Computed values

Calculations on 21R-SiC [R3m] with r2SCAN yield an E_form of -0.30 eV per atom. When SiC (cubic, F-43m) is measured, the formation enthalpy is -66.9 kJ/mol (298 K).
Calculations on Hf2LiN3(1 0 -1) [C2/m] with r2SCAN yield a surface formation energy of 1.33 J/m^2.
With r2SCAN, we obtain for CuHf32C28S8 [P3m1] a crystal density of 10.98 g cm⁻³, an energy above the lowest-energy combination of other phases of 35 meV atom⁻¹, an atomisation energy per atom of 7.64 eV per atom and a D(E_F) of 0.11 per eV per atom.
Calculations on Ti4Pb5O13 [Pmmn] with r2SCAN+rVV10 yield an E_form of -2.48 eV per atom.
Calculations on Pd17La2Sr5 [Cmm2] with r2SCAN yield an E_form of -0.67 eV per atom.
Calculations on Fe3Ba7KGeS16 [Pm] with HSE06 yield a computed band gap E_g of 0.00 eV.
With HSE06, we obtain for ZnP2 [P41212] a computed band gap E_g of 2.14 eV. Experimentally, it has a band gap of 2.22 eV (roughly, an indirect gap, at 4.2 K, by optical absorption, on a single crystal).
Calculations on Mg3Ge2Se2 [R-3m] with HSE06 yield a computed lowest direct bandgap of 0.16 eV.
Calculations on Nb2TiSr2Tl2O10 [Ccc2] with r2SCAN yield a bulk modulus K of 51 GPa.
With HSE06, we obtain for NbSnCrO6 [P42nm] a computed band gap E_g of 3.29 eV.
With HSE06, we obtain for VBe3N3 [P-6m2] a computed lowest direct bandgap of 1.81 eV.
Calculations on Zn3CuZr5 [I4mm] with r2SCAN yield an E_form of -0.24 eV per atom.